Computed values

URuGa5 in P4/mmm was studied in DFT-r2SCAN, where its computed band gap equals 0.00 eV.
Gd2HgS4 in I-42d was studied in DFT-HSE06, where its computed band gap equals 1.96 eV.
Rb2TeCl4 in I4/mmm was studied in DFT-HSE06, where its computed band gap equals 3.07 eV.
MgIn2GeN4 in I-42m was studied in DFT-HSE06, where its computed band gap equals 1.87 eV.
Within DFT-r2SCAN, CeCu2Si in Cmcm is found to have a computed band gap of 0.00 eV.
Within DFT-r2SCAN, Ga2Si2O7 in C2/m is found to have a computed band gap of 4.49 eV.
Zn26SnO27 in F-43m was studied in DFT-HSE06, where its computed band gap equals 1.11 eV.
Within DFT-r2SCAN, Sc2ZnGe2 in P4/mbm is found to have a computed band gap of 0.00 eV.
Ge3TeSe2 in Cm was studied in DFT-HSE06, where its computed band gap equals 0.63 eV.
Within DFT-r2SCAN, In2BiTe in R-3m is found to have a computed band gap of 0.00 eV.
TlSbCl4 in P21/c was studied in G0W0 with spin-orbit coupling, where its computed band gap equals 4.99 eV.
In the lab, InN (wurtzite, P63mc) shows a band gap of 0.7 eV (298 K, approximate). Within DFT-HSE06, B1 indium(III) nitride is found to have a computed band gap of 1.04 eV.
Within DFT-HSE06, La8V7TcO32 in P1 is found to have a computed band gap of 2.99 eV.
Within DFT-HSE06, AgMg2GaS4 in Pmn21 is found to have a computed band gap of 3.43 eV.
LiBaLuS3 in C2/m was studied in DFT-HSE06, where its computed band gap equals 2.65 eV.
Within DFT-HSE06, ordered AgTe1.5S0.5 in P21/c is found to have a computed band gap of 0.92 eV.
Mg2AuBS4 in I-42m was studied in DFT-HSE06, where its computed band gap equals 2.37 eV.
Within an optimally tuned hybrid with spin-orbit coupling, Cu3ScSe3 in R-3 is found to have a computed band gap of 1.58 eV.
As measured, LaVO4 (P21/c) has a band gap of 3.4 eV (monoclinic monazite, powder, 300 K, diffuse reflectance). Within an optimally tuned hybrid with spin-orbit coupling, LaVO4 in P21/c is found to have a computed band gap of 5.71 eV.
In experiments on SrPd2Bi2 (CaBe2Ge2 type, P4/nmm), the band gap is 0 eV (a metal, no gap). SrPd2Bi2 in P21/m was studied in HSE06 with spin-orbit coupling, where its computed band gap equals 0.00 eV.
Within DD-r2SCANH with spin-orbit coupling, silver(I) phosphate in P-43n is found to have a computed band gap of 2.75 eV.
Within DFT-HSE06, GeSiSe3 in P21/c is found to have a computed band gap of 2.50 eV.
Ni5ZnGa2 in Cmmm was studied in DFT-r2SCAN, where its computed band gap equals 0.00 eV.
In the lab, AgGaTe2 (I-42d) shows a band gap of 1.32 eV (chalcopyrite, 300 K). Within HSE06+D3, chalcopyrite silver gallium ditelluride is found to have a computed band gap of 1.39 eV.